compound & space group & case & functional & remark & result & measured \\
\hline
Ca1 Mg1 N3 Nb1 & C2 & - & DFT-r2SCAN & - & volume 14.0 Å³ per atom & - \\
plumbous oxide & Pmn2₁ & - & r2SCAN+rVV10 & - & volume 18.7 Å³ per atom & PbO (P4/nmm): volume 19.83 Å³/atom (295 K, diffraction) \\
SrAuSnPb & C2/m & 2 + 2 superlattice & DFT-r2SCAN & - & mean distance from Sn to its 3 nearest neighbours 2.807 Å; mean distance from Pb to its 3 nearest neighbours 2.891 Å & - \\
Mg1 P2 & I4₁22 & - & DFT-PBEsol & doubtful & mean electronic relative permittivity 9.139; long-wavelength refractive index (mean over directions) 3.023 & - \\
CrHfC2 & I41/amd & - & DFT (LDA) & doubtful & formation energy -0.24 eV per atom & - \\
hafnium zirconate & P2₁ & superlattice period 4 + 4 & DFT-HSE06 & - & density 8.234 g/cm³; mean distance to the nearest neighbour 2.070 Å; lattice constant a 5.182 Å; lattice constant b 3.760 Å; lattice constant c 13.81 Å; β of the conventional cell 90.00 ° & - \\
Ga2SSe2 & I41md & - & PET-OMat-S (machine-learned potential) & - & formation energy -0.60 eV per atom & - \\
Co1 Ni3 S4 & P-43m & - & rVV10 & - & formation energy -0.44 eV per atom & - \\